First-principles data

ilmenite NiO3Ti (R-3, No. 148) was studied in r²SCAN+rVV10 (remark: not the ground state), where its largest on-site spin moment equals 1.623 μ_B. When it is measured, the ordered moment is 2.25 μB (powder, for Ni, neutron diffraction).
Ge2Pt6Si (P-6, No. 174) was studied in SevenNet-0 (machine-learned potential), where its ΔH_f equals -0.44 eV atom⁻¹.